Crystal, Space group, System, Functional, Remark, Result, measured
KSrIrWO₆, F-43m, -, r²SCAN+U, -, high-frequency dielectric constant 7.30; lowest optical phonon frequency 48 cm-1; highest phonon frequency at Γ with the non-analytical term correction 870 cm-1; maximum refractive index n over all polarization directions 2.70; max. principal BEC of W 10.47 e, -
hexagonal HfRuP, -, -, linear response in LDA, -, maximum Stoner factor 0.41, -
TiTaN₂, P6₃/mmc, (10-11) face, PBEsol, -, workfunction 3.5 eV, -
Na2N2O3, P-1, "gap: HSE06, wavelength: 589, thickness: 500", "r²SCAN+rVV10 with independent particles and HSE06's gap, where absorption reaches 1 per μm", "by direct transitions alone, 0.03 eV above the indirect gap", E(α = 1 μm⁻¹) 4.24 eV, -
CsGeCl₃, I-43m, -, HSE06, -, calculated E_g^dir 2.31 eV, -
MgBi₂, Pnnm, -, r²SCAN+rVV10, -, calculated electronic band gap 0.0 eV, -
Ge₂As₂Se₅, P-3m1, -, r²SCAN+D4, -, calculated electronic band gap 0.6 eV, -
Mg₃Ti₃O₂N₄, P-3m1, -, "r²SCAN, from the optical spectrum", -, free-carrier plasma frequency ω_p 2.71 eV, -
TiNb₆Al, R-3m, -, PBEsol, -, heat of formation -0.1 eV atom⁻¹, -
GeTe4, I-42d, -, r²SCAN+rVV10, -, rigidity modulus 11 GPa; modulus of elasticity 26 GPa, -
In₃As₂P, I-4m2, -, HSE06, -, calculated E_g^dir 0.73 eV, "In3As2P (alloy, F-43m): band gap 0.7 eV (0 K, transmission edge and photoluminescence)"
SnB₂O₃F₂, P31m, -, rev-vdW-DF2, -, ρ_calc 4.47 g/cm³; energy above the convex hull of competing phases -22 meV atom⁻¹, -